Ag3GaTe4 (I-42m) by r2SCAN meta-GGA → C33 56.04 GPa, C44 11.00 GPa, VRH Poisson's ratio 0.424
BaIn2SnO6 (R-3) by r2SCAN+rVV10 (remark: doubtful: it includes the strain energy of another functional's geometry) → E_f -2.17 eV per atom
HgGaSbSe (R3m) by HSE06 hybrid DFT → E_f -0.33 eV per atom
GaSe (gallium selenide) (P63/mmc) by r2SCAN+D3(BJ) → calculated bandgap energy 0.00 eV; vs experiment: GaSe (phase not stated): band gap = 2.02 eV
YHf2Al4 (I4/mmm), -1.6% (001) biaxial strain by r2SCAN meta-GGA → lattice parameter a 6.878 Å, lattice parameter c 5.823 Å, volumetric mass density 6.677 g/cm³, ⟨d_NN⟩ 2.767 Å, minimum first-shell distance around Y 2.988 Å, maximum first-shell bond length around yttrium 2.988 Å
URe2 (Cmcm), +3% (001) biaxial strain by r2SCAN meta-GGA → cell volume per atom 18.3 Å³ per atom; vs experiment: unstrained URe2 (Cmcm): volume = 18.12 Å³/atom (diffraction)
In2VF6 (C2/m), no spin by BEEF-vdW (remark: doubtful: it includes the strain energy of another functional's geometry) → energy relative to the ferromagnetically initialized configuration 403.7 meV per V atom
Fe2CoMn3 (P2/m), -1.5% (010) biaxial strain by PBEsol+DMFT → maximum PM-phase persistent d-shell moment 0.771 μB, highest instantaneous on-site magnetic moment of the d electrons 2.161 μB, ratio of the quasiparticle effective mass to the band mass 1.776
CaS2C2O6F6 (R-3) by rev-vdW-DF2 → lattice parameter a 5.242 Å, lattice parameter c 31.66 Å, volumetric mass density 2.237 g/cm³, ⟨d_NN⟩ 1.460 Å; vs experiment: a = 5.605 Å (synchrotron X-ray powder diffraction)
VPd3 (P63/mmc), +0.75% (0001) biaxial strain by r2SCAN meta-GGA → magnetic moment per atom 0.35 μ_B/atom
ordered Hf0.5Ti0.5Tl2Al3 (I-42m) by r2SCAN meta-GGA → volumetric mass density 8.063 g/cm³, ⟨d_NN⟩ 2.778 Å, lattice parameter a 5.986 Å, lattice parameter c 13.86 Å, avg. NN distance at the Tl site (9 neighbors) 3.048 Å
Na2Ni3O4 (Immm) by MACE-MPA-0 (machine-learned potential) → cell volume per atom 11.5 Å³ per atom
NiTa2Se6 (C2/m) by rVV10 → cell volume per atom 22.6 Å³ per atom
CSe2 (carbon diselenide) (Pnma) by HSE06+BSE → E_b^exc of the direct-exciton ground state 2.229 eV
YTaN2O (Ima2) by HSEsol → calculated smallest valence-to-conduction band gap at the same k-point 2.211 eV; vs experiment: YTaN2O (alloy, Pnma): band gap = 2.1 eV (diffuse reflectance)
HfTa2Ge2 (P4/mbm), +2% uniaxial deformation along [110] by PET-OMat-S (machine-learned potential) → cell volume per atom 17.5 Å³ per atom
Y3Rh2AuIn3 (P-62m) by r2SCAN+rVV10 → D(E) averaged from about 0.2 eV below to about 0.2 eV above E_F 0.603 states/eV per atom
ordered GaP0.875Sb0.125 (I-42m) by r2SCAN meta-GGA → cell volume per atom 21.2 Å³ per atom
Y2Co5As2 (P4/mmm) by DFT (PBEsol) → calculated bandgap energy 0.00 eV
Sc2AsSb (P4/mmm) by HSE06 hybrid DFT (remark: doubtful: it includes the strain energy of another functional's geometry) → E_f -1.31 eV per atom
ordered Cd0.5Mg0.5S0.5Se0.5 (R3m) by HSE06 hybrid DFT → calculated smallest valence-to-conduction band gap at the same k-point 2.207 eV
Co6AlGa (P4/mmm), -0.75% biaxial strain in the (110) plane by rMS-RPBEl → D(E) averaged from about 0.2 eV below to about 0.2 eV above E_F 0.750 states/eV per atom, spin polarization near the Fermi level -54.65 %, maximum spin magnetic moment on a single atom 1.689 μB
C16H48Ge4Tl2P2 (P-1) by SOGGA (remark: doubtful: it includes the strain energy of another functional's geometry) → E_f -0.11 eV per atom
LaGa2 (P6/mmm) by HSE06 hybrid DFT → D(E) averaged from about 0.2 eV below to about 0.2 eV above E_F 0.397 states/eV per atom, avg. Fermi velocity v_F 6.248 10⁵ m/s